crystal	space group	system	method	calculated band gap [eV]	lab value
Cr2Ca3Si3O12	Ia-3d, No. 230	-	r2SCANh	4.82	-
SnAu2K2S4	P-1, No. 2	r2SCAN+rVV10 optimized structure	DD-r2SCANH with spin-orbit coupling	3.29	band gap = 2.78 eV
TiOBr	Pmmn	on the r2SCAN+U+rVV10 structure	mBJ	1.49	band gap = 1.65 eV (bulk)
Ruddlesden-Popper TiSr2O4	I4/mmm, No. 139	single point on the r2SCAN geometry	CAM-B3LYP	6.62	band gap = 3.25 eV (powder, photoelectrochemical photocurrent spectrum)